First-principles data

LaIrIn5 [P4/mmm], +1.6% biaxial strain in the (001) plane by PET-MAD-S 1.6 (machine-learned potential) -> volume 24 A^3/atom
rock-salt indium nitride by LDA -> volume 12 A^3/atom; vs observed: InN (P63mc): volume = 15.39 Å³/atom (diffraction)
WMoTe4 [P-6m2], -2.25% biaxial strain in the (0001) plane by LDA -> electron effective mass m* 0.40 m₀
CoFeMnNi [Pmmm, #47], +2% [100] uniaxial strain by PBE -> DOS within ~0.2 eV of E$_{F}$ 1.349 states/eV per atom, mean magnitude of the group velocity on the Fermi surface 2.579 10⁵ m/s, degree of spin polarisation around E$_{F}$ 37.89 %, maximum local spin moment 1.698 μ_B
CrF$_{4}$Li [I4$_{1}$/amd, #141] by PBE -> maximum local spin moment 2.427 μ_B
ordered Ti$_{0.5}$Hf$_{0.5}$GeSi [C2, #5] by PBEsol -> DOS within ~0.2 eV of E$_{F}$ 0.340 states/eV per atom
BAs (boron arsenide), 2D sheet by PBE -> computed minimum vertical band gap 0.770 eV
AuCl$_{6}$K$_{2}$P [Fm$\bar{3}$m, #225] by PBE -> DOS within ~0.2 eV of E$_{F}$ 0.064 states/eV per atom
CuSiSb2 [P4/mmm] by PBEsol (remark: doubtful) -> DOS within ~0.2 eV of E$_{F}$ 0.484 states/eV per atom, mean magnitude of the group velocity on the Fermi surface 10.07 10⁵ m/s
ordered Sb$_{1.5}$P$_{2.5}$Ga [R3m, #160] by PET-OMat-S (machine-learned potential) (remark: doubtful: it relaxed to a cell whose proportions differ from the given one's by over 8%) -> E$_{form}$ 0.0 eV/atom
Ni2In-type Mn2Sn [P63/mmc] by PBE -> a-axis lattice constant 4.495 Å, D$_{calc}$ 7.928 g/cm^3, distance from manganese to the closest atom in its first coordination shell 2.595 Å; vs observed: a = 4.38, c = 5.5 Å (diffraction)
AlGeSr [P$\bar{6}$m2, #187] by AM05 -> DOS within ~0.2 eV of E$_{F}$ 0.407 states/eV per atom, mean magnitude of the group velocity on the Fermi surface 6.022 10⁵ m/s
AgCuI$_{2}$ [P$\bar{4}$m2, #115] by PBEsol (remark: doubtful) -> relative permittivity ε$_{r}$ (electronic contribution, averaged over directions) 6.238
Al3InN4 [Pm-3m], -3% uniaxial strain along [110] by PET-OMat-S (machine-learned potential) -> volume 10 A^3/atom
MnNbO3 [R3c] by PBE+U -> E$_{form}$ -2.5 eV/atom
GeSi$_{3}$Sn$_{2}$ [Imm2, #44], -1.6% [001] uniaxial strain by r2SCAN -> volume 25 A^3/atom
ordered Ga$_{0.5}$Al$_{0.5}$N [Pmn2$_{1}$, #31], (001) in-plane biaxial strain of +0.8% by SevenNet-0+D3(BJ) (machine-learned potential) -> volume 11 A^3/atom
Mg3Hg3Zn2Se8 [Cmm2] by LDA -> volume 26 A^3/atom
CaCoO2 [P4/mmm] by PW91 -> E$_{form}$ -2.0 eV/atom
BiSb$_{2}$ScSe$_{2}$Te$_{4}$, 2D sheet, uniaxial Δa/a$_{0}$ = +3%, with a the shortest lattice vector by LDA (remark: doubtful) -> conduction band minimum below the vacuum level 5.1 eV
SnF$_{4}$ (tin(IV) fluoride) [I4/mmm, #139], (001) in-plane biaxial strain of -0.8% by LDA -> volume 12 A^3/atom; vs observed: unstrained SnF4 (I4/mmm): volume = 13.01 Å³/atom (diffraction)
SnI2, sheet, on the lattice of GeI2 by PBEsol -> conduction band minimum below the vacuum level 3.2 eV
MnPd [Pm$\bar{3}$m, #221] by LDA (remark: not the ground state; without LO-TO splitting) -> top zone-centre optical mode 216 cm^-1
rock-salt barium selenide [Fm$\bar{3}$m, #225] by MACE-MPA-0 (machine-learned potential) (remark: without LO-TO splitting) -> top zone-centre optical mode 106 cm^-1; vs observed: highest zone-centre phonon = 100 cm⁻¹ (infrared reflection TO mode)